ordered In$_{0.25}$Ga$_{0.25}$Al$_{0.5}$N (space group Pm), (010) in-plane biaxial strain of +1.2% by PET-MAD-S 1.6 (machine-learned potential) -> volume 12.0 Å³/atom
Ru7Co (space group P4/mmm) by DFT (r2SCAN) -> volume 13.2 Å³/atom
In$_{2}$ZnSiO$_{6}$ (space group P-6m2, No. 187) by PBE+D3(BJ) -> volume 11.8 Å³/atom
quartz-type GaPO$_{4}$, +3.6% (0001) biaxial strain by DFT (LDA) -> volume 13.0 Å³/atom; vs measured: unstrained GaPO4 (P3121): volume = 12.74 Å³/atom (293 K, diffraction)